Within PBEsol, pentatitanium trisilicide (space group I4/mcm, No. 140) is found to have a calculated E_gap of 0.00 eV. Experiment gives Ti5Si3 (P63/mcm) a band gap of 0 eV (metallic, no gap).
Within r²SCAN, intermetallic FeNi2 (space group Pnma, No. 62) is found to have a calculated E_gap of 0.00 eV.
Within HSE06, HfSnGeO6 (space group P4_2nm, No. 102) is found to have a calculated E_gap of 4.24 eV.
Within r²SCAN, intermetallic LiAl3 (space group I4/mmm, No. 139) is found to have a calculated E_gap of 0.00 eV.
HfW2O8 (space group P-3m1) was studied in HSE06, where its calculated E_gap equals 5.20 eV.
Within HSE06, CoScO3 (space group R3c) is found to have a calculated E_gap of 3.50 eV.
Within HSE06, potassium tin sulfide (K2Sn2S3) (space group I2_13, No. 199) is found to have a calculated E_gap of 1.54 eV.
Rb2WO2F4 (space group P-1) was studied in HSE06, where its calculated E_gap equals 5.83 eV.
Within HSE06, hafnium zirconium nitride (Hf2ZrN2) (space group R3m, No. 160) is found to have a calculated E_gap of 0.00 eV.
Mg2Ga2(CN2)5 (space group P-1, No. 2) was studied in r²SCANh, where its calculated E_gap equals 3.99 eV.
Within HSE06, beta-platinum dioxide is found to have a calculated E_gap of 2.04 eV. Measurements on PtO2 (P-3m1) find a band gap of 1.3 eV (film, optical).
Ga2GeTe (space group I-42d) was studied in r²SCAN+rVV10, where its calculated E_gap equals 0.78 eV.
Within r²SCAN+rVV10, AgSnSbSe3 (space group P3m1, No. 156) is found to have a calculated E_gap of 0.00 eV.
Within HSEsol, SrSb2Te6Se4 (space group C222_1, No. 20) is found to have a calculated E_gap of 1.03 eV.
cesium potassium mercury germanide (CsKHgGe) (space group Ama2, No. 40) was studied in HSE06, where its calculated E_gap equals 0.78 eV.
TlSe-type In0.5Ga0.5Te was studied in HSE06, where its calculated E_gap equals 0.00 eV.
CaSO4 (space group Pnma) was studied in HSE06, where its calculated E_gap equals 7.89 eV.
Within r²SCAN+U, lutetium hafnium titanium oxide (Lu4HfTi3O14) (space group Cm, No. 8) is found to have a calculated E_gap of 3.60 eV.
hafnium copper gallium antimonide (Hf10CuGa2Sb5) (space group Cm, No. 8) was studied in HSE06, where its calculated E_gap equals 0.00 eV.
Within HSE06, Be2GeO4 (space group Pnnm, No. 58) is found to have a calculated E_gap of 5.95 eV.
Within r²SCAN, zinc scandium hafnium nitride (Zn6ScHfN6) (space group P-3m1, No. 164) is found to have a calculated E_gap of 0.00 eV.
Within r²SCAN, intermetallic ScZrFe4 (space group F-43m, No. 216) is found to have a calculated E_gap of 0.00 eV.
lutetium platinum phosphide (LuPtP) (space group F-43m, No. 216) was studied in HSEsol, where its calculated E_gap equals 0.00 eV.
Within HSE06, zinc germanate (space group I-42d, No. 122) is found to have a calculated E_gap of 3.89 eV. Experimentally, Zn2GeO4 (R-3) has a band gap of 4.4 eV (powder, diffuse reflectance).